Computed values

With HSE, we obtain for orthorhombic ordered SnZr₀.₅Ti₀.₅O₃ (Pmm2, orthorhombic) (+3% [010] uniaxial strain) a calculated direct band gap of 2.721 eV.

With PW91, we obtain for orthorhombic ordered Hf₀.₅Zr₀.₅S₂ (Cmmm, orthorhombic) a calculated bandgap energy of 0.25 eV.

Calculations on CoCu3 (Pm-3m) with GGA-PBE yield a net magnetization of 0.30 μB per atom.

With MACE-MPA-0 (machine-learned potential), we obtain for NiO (Cmcm) a cell volume per atom of 9.4 Å^3/atom. When NiO (Fm-3m) is measured, the volume is 9.12 Å³/atom (diffraction).

With PET-OMAD-S (machine-learned potential), we obtain for rhombohedral VMo₂TaC₄ (R3m, rhombohedral) ((10-10) biaxial strain, ε = -4.5%) a strain-induced change in total energy of 70.83 meV/atom and an average in-plane normal stress (+ tensile, − compressive) of -26.21 GPa.

Calculations on hexagonal HfVS₄ (P-6m2, hexagonal) (ferromagnetic) with DFT-LDA yield a net magnetization of 0.10 μB per atom.

Calculations on Y2O3 (P21/m) (+0.75% biaxial strain in the (010) plane) with r²SCAN yield a longest O–X distance (X = first-shell neighbor) of 2.724 Å and an ε_zz (z normal to the (010) plane) of -0.399 %.

Calculations on cubic HfNiGe (F-43m, cubic) ((001) biaxial strain, ε = +1%) with GGA-PBE yield a cell volume per atom of 17.0 Å^3/atom.

With MACE-MPA-0 (machine-learned potential), we obtain for orthorhombic FeNiB (Fmmm, orthorhombic) (+3% [001] uniaxial strain) a strain-induced change in total energy of 6.887 meV/atom and a uniaxial normal stress (compression negative) of 7.660 GPa.

Calculations on ScNbSi2 (Pmn21) (-2.4% biaxial strain in the (010) plane) with PET-MAD-S 1.6 (machine-learned potential) yield a cell volume per atom of 15.9 Å^3/atom.

Calculations on NbTa3Si4 (Pmmm) with r²SCAN yield a cell volume per atom of 15.7 Å^3/atom.

With GGA-PBE, we obtain for orthorhombic CrNBr (Cmmm, orthorhombic) (at 6 GPa) a calculated bandgap energy of 0.00 eV.